DFT results

Ga5N2AsSb2 in Cm | SCAN+rVV10 (remark: doubtful: it includes the strain energy of another functional's geometry) | E_f: -0.09 eV per atom
Sr2TlInCl2Br4 in #6 | rSCAN | electron band mass: 0.85 m₀
Rb4RuO4 in C2/m | r2SCAN | lowest optical-branch frequency at the BZ center (negative for an imaginary mode): 74.19 1/cm
LaAl2C2 in #164 | vdW-DF-cx | E_f: -0.35 eV per atom
Ti2Ru2C3 in #12 | MACE-MPA-0 (machine-learned potential) | V/N: 10.8 A^3/atom
KZnSb in #187 | PBEsol | theoretical bandgap energy: 0.51 eV
Ba3Lu4O9 in #146 | r2SCAN | V/N: 16.1 A^3/atom; vs experiment: volume 16.24 Å³/atom (diffraction)
ordered Si0.5Ge0.5 in #12 | LDA | V/N: 20.6 A^3/atom
Li2CdSiSe2STe in #8, +1.6% biaxial strain in the (001) plane | SevenNet-l3i5 (machine-learned potential) | ΔE vs. the undeformed cell: 1.696 meV atom⁻¹ | average in-plane normal stress (+ tensile, − compressive): 0.666 GPa
VCuPd2 in #123 | r²SCAN+SOC | theoretical bandgap energy: 0.00 eV
Lu2ZnTiO6 in #148 | B1WC | theoretical bandgap energy: 4.71 eV
ordered Al2Hf0.5Ti0.5O5 in #38 | LDA | ⟨ε∞⟩: 3.893 | orientationally averaged refractive index in the long-wavelength limit: 1.973